Computed values

Within SCAN+rVV10, PF3 (Ama2) (at 0.5 GPa) is found to have a calculated Eg of 6.1 eV.
Al2Ir (Fm-3m) was studied in PBEsol, where its average volume per atom equals 17 Å3/atom.
Within HSE06, Ru3NiNb8 (C2/m) is found to have a near-Fermi-level density of states (DOS, window half-width ≈ 0.4 eV) of 0.626 states/eV per atom.
MgZn7Ge4 (P-43m) was studied in WC, where its calculated Eg equals 0.0 eV.
Within HSE03, AlZn3Ni4 (I4/mmm) (at 7.5 GPa) is found to have a near-Fermi-level density of states (DOS, window half-width ≈ 0.2 eV) of 0.290 states/eV per atom.
Within HSE06, AuIrWV (Pmmm) is found to have an E_form of 0.0 eV atom⁻¹.
Within r2SCAN+D3(BJ), La2ZnN2 (I4/mmm) is found to have an E_form of -1.2 eV atom⁻¹.
palmierite-type strontium orthovanadate (-1.5% biaxial strain in the (10-10) plane) was studied in PBEsol, where its average volume per atom equals 14 Å3/atom. When unstrained Sr3V2O8 (R-3m) is measured, the volume is 14.10 Å³/atom (diffraction).
Within rev-vdW-DF2, Sb3AsO4F4 (P1) (remark: doubtful: it includes the strain energy of another functional's geometry) is found to have an energy relative to the composition-weighted average of AsOF and SbOF in their P21 forms of 6.344 meV per atom.
Within PBEsol, Ga2Cd3MgCa6 (I4mm) is found to have a near-Fermi-level density of states (DOS, window half-width ≈ 0.4 eV) of 0.612 states/eV per atom.
BiK3Te4 (I-43m) was studied in LDA, where its E_form equals -0.6 eV atom⁻¹.
Within BEEF-vdW, Al2TaTi (Cmmm) is found to have a near-Fermi-level density of states (DOS, window half-width ≈ 0.2 eV) of 0.622 states/eV per atom, an average Fermi velocity of 4.317 10⁵ m/s, an unscreened plasma energy averaged over polarisation directions of 5.086 eV and a direction-averaged ρλ of 9.999 10⁻¹⁶ Ω m².